Calculated properties

We ran GGA-PBE on the InBPAs (11-20) surface (space group #156) (7.4 Å thick film) (remark: doubtful: it includes the strain energy of another functional's geometry) and found that its specific surface energy is 0.1 J/m2.
When Zr2SnMoTe8 (space group #10) is calculated with HSE03 (remark: not the ground state), the magnetic moment is 0.1 μB/atom.
We ran revPBE on Sn4In3SbSe10 (space group #6) (remark: doubtful: it includes the strain energy of another functional's geometry) and found that its mixing energy relative to Sn2Sb2Se5 and Sn2In2Se5 in the Cm structure is 2.277 meV/atom.
When a neutral vacant O site (Va_O) (site 1 of 4) in AgFeMo2O8 (space group #3) (24-atom supercell, elemental reference states) is calculated with GGA-PBE (remark: not the ground state), the formation energy is 2.7 eV.
We ran PET-OMat-S+D3(BJ) (machine-learned potential) on a Zr substitutional on Nb (Zr_Nb) (site 1 of 2) in KLiNb2O6 (space group #5) (1 out of 6) and found that its substitution energy is -0.5 eV.
When a 2D sheet of alpha-GeSe (space group #62) (1L) is calculated with LDA, the electron affinity (EA) is 3.7 eV. Experimentally, GeSe (Pnma) has an electron affinity of 4.27 eV (ionisation energy less the band gap).
When a thin (010)-oriented layer of CaF2 (thickness: approx. 7 Å) is calculated with GGA-PBEsol, the a-axis lattice constant is 5.908 Å, the b lattice parameter is 6.959 Å, the mean nearest-neighbour (NN) spacing is 2.234 Å and the distance between the outermost atomic planes is 6.037 Å.
We ran HSE06@PBE on a neutral Si-on-Ge antisite (site 2 of 2) in Ge3SiO8 (space group C2/m) (36-atom cell) and found that its calculated width of the largest electronic gap close to EF is 4.317 eV and its calculated occupied-unoccupied gap is 4.317 eV.